Simulation summary

| formula | symmetry | system | theory | result | lab value |
|---|---|---|---|---|---|
| Ti5Al2C3 | R-3m | - | DFT-r2SCAN | length of lattice vector a 3.064 angstrom; unit-cell parameter c 48.52 angstrom; D_calc 4.160 g/cc; avg. NN distance rNN 2.256 angstrom; shortest Ti–X distance (X in the first shell) 2.070 angstrom; longest Ti bond length in the first coordination shell 2.192 angstrom | a = 3.064, c = 48.23 Å (powder, X-ray diffraction) |
| ordered GaTe0.5Se0.25S0.25 | Pm | - | HSE06+D3 | length of lattice vector a 6.693 angstrom; unit cell dimension b 3.899 angstrom; unit-cell parameter c 8.581 angstrom; D_calc 4.896 g/cc; avg. NN distance rNN 2.462 angstrom; ∠(a, c) of the conventional cell 102.3 degrees | - |
| MnGaGe | P4/nmm | spins ferromagnetic | DFT-r2SCAN | length of lattice vector a 4.020 angstrom; unit-cell parameter c 5.905 angstrom; D_calc 6.867 g/cc; avg. NN distance rNN 2.527 angstrom | MnGaGe (Cu2Sb type, P4/nmm): a = 3.963, c = 5.895 Å |
| C2H2BClF3N | P-1 | - | r²SCAN+D3(BJ) | length of lattice vector a 7.390 angstrom; unit cell dimension b 7.432 angstrom; unit-cell parameter c 9.089 angstrom; D_calc 1.963 g/cc; avg. NN distance rNN 1.283 angstrom; shortest N–X distance (X in the first shell) 1.142 angstrom | - |
| Ga4Al2N5P | Cm | at 2 GPa | DFT-r2SCAN | length of lattice vector a 12.10 angstrom; unit cell dimension b 3.260 angstrom; unit-cell parameter c 7.741 angstrom; D_calc 4.890 g/cc; avg. NN distance rNN 1.954 angstrom; shortest P–X distance (X in the first shell) 2.194 angstrom | - |
| C16H20S2 | P-1 | P = 4 GPa | r²SCAN+D3(BJ) | length of lattice vector a 6.334 angstrom; unit cell dimension b 6.853 angstrom; unit-cell parameter c 7.305 angstrom; D_calc 1.590 g/cc; avg. NN distance rNN 1.151 angstrom; shortest H–X distance (X in the first shell) 1.079 angstrom | - |
| Ti2Cr | I4/mmm | under biaxial strain of -3% in the (001) plane | DFT-r2SCAN | length of lattice vector a 2.980 angstrom; unit-cell parameter c 9.924 angstrom; D_calc 5.569 g/cc; avg. NN distance rNN 2.553 angstrom; shortest Cr–X distance (X in the first shell) 2.553 angstrom; longest Cr bond length in the first coordination shell 2.553 angstrom | - |
| Co2Ag2Cu3 | R3m | P = 6 GPa | DFT-PBEsol | length of lattice vector a 2.597 angstrom; unit-cell parameter c 44.30 angstrom; D_calc 10.09 g/cc; avg. NN distance rNN 2.521 angstrom; shortest Co–X distance (X in the first shell) 2.460 angstrom; longest Co bond length in the first coordination shell 2.680 angstrom | - |
| ordered Sr0.5Ca0.5Bi2O4 | Cm | - | r²SCAN+D3(BJ) | length of lattice vector a 19.11 angstrom; unit cell dimension b 4.292 angstrom; unit-cell parameter c 5.944 angstrom; D_calc 7.457 g/cc; avg. NN distance rNN 2.120 angstrom; ∠(a, c) of the conventional cell 94.14 degrees | - |
| CdZn2SeTe2 | P3m1 | uniaxially strained by +1.5% along [11-20] | DFT-HSE06 | length of lattice vector a 4.329 angstrom; unit-cell parameter c 10.68 angstrom; D_calc 5.474 g/cc; avg. NN distance rNN 2.627 angstrom; shortest Se–X distance (X in the first shell) 2.584 angstrom; longest Se bond length in the first coordination shell 2.650 angstrom | - |
| Ba2Bi2O7 | C2/m | under biaxial strain of -1.2% in the (010) plane | DFT-r2SCAN | length of lattice vector a 7.252 angstrom; unit cell dimension b 11.60 angstrom; unit-cell parameter c 5.779 angstrom; D_calc 5.650 g/cc; avg. NN distance rNN 2.111 angstrom; shortest Ba–X distance (X in the first shell) 2.574 angstrom | - |
| Ba2CdBi2 | Cmc21 | - | DFT-HSE06 | length of lattice vector a 5.019 angstrom; unit cell dimension b 18.71 angstrom; unit-cell parameter c 8.557 angstrom; D_calc 6.653 g/cc; avg. NN distance rNN 3.219 angstrom | - |
| wurtzite MgSe | P63mc | -1.5% uniaxial strain along [1-100] | DFT-PBEsol | length of lattice vector a 4.180 angstrom; unit-cell parameter c 6.809 angstrom; D_calc 3.294 g/cc; avg. NN distance rNN 2.561 angstrom; shortest Se–X distance (X in the first shell) 2.561 angstrom; longest Se bond length in the first coordination shell 2.574 angstrom | unstrained MgSe (hexagonal, P63mc): a = 4.145, c = 6.723 Å; unstrained MgSe (rock salt, Fm-3m): density 4.21 g/cm³ |
| CsK2Au3C6 | C2/m | - | DFT-HSE06 | length of lattice vector a 12.10 angstrom; unit cell dimension b 6.458 angstrom; unit-cell parameter c 8.280 angstrom; D_calc 4.534 g/cc; avg. NN distance rNN 1.901 angstrom; ∠(a, c) of the conventional cell 98.20 degrees | - |
| BaPbUCoO6 | I-4m2 | - | DFT-PBEsol | length of lattice vector a 5.704 angstrom; unit-cell parameter c 8.065 angstrom; D_calc 9.335 g/cc; avg. NN distance rNN 2.122 angstrom | - |
| GeSi5 | P3m1 | - | DFT-r2SCAN | length of lattice vector a 3.854 angstrom; unit-cell parameter c 19.12 angstrom; D_calc 2.877 g/cc; avg. NN distance rNN 2.365 angstrom; shortest Si–X distance (X in the first shell) 2.359 angstrom; longest Si bond length in the first coordination shell 2.414 angstrom | - |
| TlRuCrO6 | P312 | - | DFT-r2SCAN | length of lattice vector a 5.086 angstrom; unit-cell parameter c 4.705 angstrom; D_calc 7.144 g/cc; avg. NN distance rNN 1.960 angstrom | - |
| YScTi4Co2 | Pm | at 2.5 GPa | DFT-r2SCAN | length of lattice vector a 5.916 angstrom; unit cell dimension b 3.105 angstrom; unit-cell parameter c 7.698 angstrom; D_calc 5.295 g/cc; avg. NN distance rNN 2.467 angstrom; shortest Ti–X distance (X in the first shell) 2.384 angstrom | - |
| Zr2CoNi | Amm2 | - | DFT-r2SCAN | length of lattice vector a 4.042 angstrom; unit cell dimension b 3.244 angstrom; unit-cell parameter c 9.914 angstrom; D_calc 7.665 g/cc; avg. NN distance rNN 2.639 angstrom; shortest Zr–X distance (X in the first shell) 2.641 angstrom | - |
| AgCNS | C2/c | under biaxial strain of -1% in the (100) plane | DFT-r2SCAN | length of lattice vector a 8.809 angstrom; unit cell dimension b 8.013 angstrom; unit-cell parameter c 8.062 angstrom; D_calc 3.884 g/cc; avg. NN distance rNN 1.526 angstrom; shortest Ag–X distance (X in the first shell) 2.126 angstrom | AgCNS (C2/c): a = 8.774, b = 7.972, c = 8.182 Å (X-ray diffraction, on the paper's own axes); unstrained AgCNS (C2/c): density 4 g/cm³ |
| Ag4HgGe2S7 | Cc | - | DFT-r2SCAN | length of lattice vector a 17.63 angstrom; unit cell dimension b 6.808 angstrom; unit-cell parameter c 10.58 angstrom; D_calc 5.248 g/cc; avg. NN distance rNN 2.322 angstrom; ∠(a, c) of the conventional cell 92.78 degrees | a = 17.455, b = 6.809, c = 10.534 Å (on the paper's own axes), density 5.321 g/cm³ (monoclinic, calculated from X-ray cell) |
| Li6TaBiO8 | Fmm2 | uniaxially strained by -3% along [010] | DFT-HSE06 | length of lattice vector a 12.00 angstrom; unit cell dimension b 11.78 angstrom; unit-cell parameter c 8.675 angstrom; D_calc 6.062 g/cc; avg. NN distance rNN 1.971 angstrom; shortest Bi–X distance (X in the first shell) 1.996 angstrom | - |
| ordered In0.8Al0.2P0.2As0.8 | Cm | under biaxial strain of -1% in the (001) plane | DFT-r2SCAN | length of lattice vector a 13.88 angstrom; unit cell dimension b 4.177 angstrom; unit-cell parameter c 10.37 angstrom; D_calc 5.149 g/cc; avg. NN distance rNN 2.537 angstrom; shortest P–X distance (X in the first shell) 2.434 angstrom | - |
| Ga2GeN | P63/mmc | P = 3 GPa | DFT-r2SCAN | length of lattice vector a 3.138 angstrom; unit-cell parameter c 12.68 angstrom; D_calc 6.946 g/cc; avg. NN distance rNN 2.298 angstrom; shortest N–X distance (X in the first shell) 2.172 angstrom; longest N bond length in the first coordination shell 2.172 angstrom | - |